Cu2WS4 (copper tungsten sulfide) (#111), atomically thin sheet, 2 layers
functional: PBE+D3(BJ)
calculated bandgap: 1.52 eV
lab value: bulk Cu2WS4 (I-42m): band gap 2.1 eV (powder, diffuse reflectance)

Ni2GeSi (#26)
functional: PBE
DOS near EF (about ±0.2 eV): 0.285 states/eV per atom

Li4Mg2SiSn (#35), neutral magnesium antisite on the lithium site (Mg_Li) (site 1 of 5), 32-atom cell
functional: PBEsol
average displacement of first-nearest-neighbor atoms away from the defect site: 0.092 Å
maximum change in position of a host atom: 0.213 Å

L12 Fe3Pt (Pm-3m), (111) surface, 8.6 Å film
functional: PET-OMat-S (machine-learned potential)
surface energy σ: 1.96 J/m2

orthorhombic palladium monogermanide(010), 5.3 Å film
functional: r2SCAN
work function Φ: 4.52 eV

Pt2Al3 (#164), neutral platinum antisite on the aluminum site (Pt_Al) (11-fold site), under -0.8% of biaxial strain in the (0001) plane, 45-atom cell
functional: r2SCAN
DOS near EF (about ±0.4 eV): 0.208 states/eV per atom

SiSe2 (C2/c), S substituting for Se, 1 in 24
functional: HSE06@PBE
calculated widest band gap in the vicinity of the Fermi level: 2.639 eV
calculated HOMO-LUMO energy gap ΔEHL: 2.639 eV
lab value: undoped SiSe2 (phase not stated): band gap 2.4 eV

monoclinic sodium hydroxide (#11)
functional: PBEsol
lattice parameter a: 3.409 Å
lattice parameter b: 3.379 Å
lattice constant c: 5.665 Å

BN (P-6m2), neutral N vacancy (site 2 of 2), 48-atom cell, B-rich
functional: rev-vdW-DF2
ΔEf: 5.18 eV

InTe (indium monotelluride) (#140), (101) facet, 10.8 Å film
functional: WC
remark: doubtful: it includes the strain energy of another functional's geometry
surface energy σ: 0.48 J/m2

Zn2PI (#160), atomically thin sheet, 4 layers
functional: r²SCAN+D3(BJ)
calculated bandgap: 1.33 eV

Fe6SSe5 (#6)
functional: rev-vdW-DF2
lattice parameter a: 6.506 Å
lattice parameter b: 3.638 Å
lattice constant c: 9.040 Å
density ρ: 5.921 g/cm³
mean NN distance: 2.249 Å
cell angle beta (conventional cell): 92.69 degrees